Compound  Space group  Case  measured  Functional  Remark  Result
La17ScZn17GeSi18  Pmm2  -  -  DFT-r2SCAN  -  formation energy -0.7 eV/atom
Ru2TaCa2  No. 139  -  -  DFT-r2SCAN  -  net magnetization 0.0 μB per atom
FeOCl-type titanium(III) oxide chloride  -  -  band gap = 2.0 eV (orthorhombic FeOCl type, optical spectroscopy), density = 3.14 g/cm³ (FeOCl type, 293 K, pycnometry)  DFT-HSE06  -  calculated smallest valence-to-conduction band separation at the same k-point 2.37 eV; density 2.84 g/cc; decomposition energy ΔEd (compound minus competing phases) -70 meV/atom
La3NaGeSe3  No. 214  -  -  DFT-HSE06  -  calculated band-gap energy 0.4 eV
Zr2TlAsSe2  No. 164  -  -  r2SCAN+rVV10  -  cell volume per atom 24 Å³/atom
SnOs2Zr3LaBaS  No. 129  -  -  DFT-r2SCAN  -  formation energy -1.0 eV/atom
Ba2Na2CsH5Br2  No. 139  -  -  DFT-r2SCAN  -  cell volume per atom 22 Å³/atom
ZrHfBa2N4(102) surface  No. 129  -  -  DFT-r2SCAN  -  r2SCAN-calculated energy of nondissociative adsorption of CH4 -0.19 eV
BaSrGe3  Cmcm  -  -  DFT-r2SCAN  -  density 5.12 g/cc; decomposition energy ΔEd (compound minus competing phases) 53 meV/atom; cohesion energy 3.71 eV/atom; density of states at the Fermi level 0.56 per eV per atom
W4Na15O20  No. 2  -  -  r2SCAN+U  -  density 4.85 g/cc; decomposition energy ΔEd (compound minus competing phases) 29 meV/atom
In5Li3O9  No. 8  -  -  DFT-r2SCAN  -  calculated band-gap energy 2.1 eV
Ti6CuHgC3Bi  No. 160  -  -  DFT-r2SCAN  -  formation energy -0.6 eV/atom
Ga7CoSb8  No. 216  -  -  r2SCAN+rVV10  -  modulus of rigidity 28 GPa; Young's modulus E 71 GPa
GaCuAgBS4  No. 7  P substituting for S  -  the study of a defect (r2SCAN+rVV10, against HSE06's band edges)  -  photon energy at the acceptor emission maximum 1.77 eV; E_form (mid-gap Fermi level, growth conditions favoring the defect) 1.00 eV
MoMgS4  No. 12  -  -  vdW-DF3-opt2  -  cell volume per atom 23 Å³/atom
CdV2O6H2  No. 62  -  -  DFT-r2SCAN  -  cell volume per atom 10 Å³/atom
α-PbO2  Pbcn  -  PbO2 (β, P42/mnm): optical gap = 1.7 eV  DFT-r2SCAN  -  calculated band-gap energy 0.0 eV
Al3BiTe6  No. 162  -  -  r2SCAN+rVV10  -  formation energy -0.4 eV/atom
nickel monophosphide(110) surface  No. 63  -  -  DFT-r2SCAN  on (110), next to Ni  dissociative adsorption barrier of gas-phase H2 (r2SCAN) 0.67 eV; r2SCAN transition-state energy for H2 dissociation 0.67 eV
Os2B3  P63/mmc  -  -  DFT-r2SCAN  -  modulus of rigidity 227 GPa; Young's modulus E 558 GPa
Ta3ScC3  No. 63  -  -  DFT-PBEsol  -  formation energy -0.7 eV/atom
Cs2BaCaH6  Fm-3m  -  -  DFT-r2SCAN  -  cell volume per atom 23 Å³/atom
ErIr3B  Pm-3m  -  -  DFT-r2SCAN  -  formation energy -0.8 eV/atom
BaTeI  Immm  -  -  an optimally tuned hybrid with spin-orbit coupling  -  calculated band-gap energy 2.2 eV